According to PW91, AlGa3B2P6 (Pm) has an orientationally averaged effective hole mass (harmonic average) of 0.254 mₑ.
As measured, Si3N4 (phase not stated) has a mean surface energy of 1.8 J/m² (clean powder surface). According to PBE+D3, the (0001) beta-Si3N4 surface (P63/m) (t_film = 7.3 Å) (remark: doubtful: it includes the strain energy of another functional's geometry) has a specific surface energy of 2.9 J/m2.
According to DFT (PBEsol), a thin (10-10)-oriented layer of SnCu (roughly 11 Å in thickness, outermost Sn sites occupied by Pt) has a work function of 4.2 eV.
Measurements on GeO2 (P42/mnm) find a volume of 9.23 Å³/atom (diffraction). According to rigid-ion Morse (force field), GeO2 (P63/mmc) has a mean atomic volume of 21 Å³/atom.
Measurements on WS2 (R3m) find an electron affinity of 3.62 eV (film, 1 layer, inverse photoemission with UPS). According to HSE06@PBE, an isolated sheet of tungstenite (WS2) (P63/mmc) (layer number N = 1) has an electron affinity of 3.5 eV.
In experiments on SnS2 (P-3m1), the ionisation energy is 6.44 eV (single crystal, 300 K, slight surface contamination, possible band bending, XPS). At the DFT (LDA) level, a sheet of 2H-SnS2 (P-3m1) (2 layers) shows an ionisation energy of 6.9 eV.
At the MACE-MPA-0 (machine-learned potential) level, a neutral Sc vacancy in rock-salt ScN (Fm-3m) (32-atom cell, Sc-rich) shows a formation energy E_f of 8.5 eV.
At the rVV10 level, WCoIr (Imma) (remark: doubtful: the result may owe much to the strain of another method's geometry) shows a total magnetic moment per atom of 0.3 μB per atom.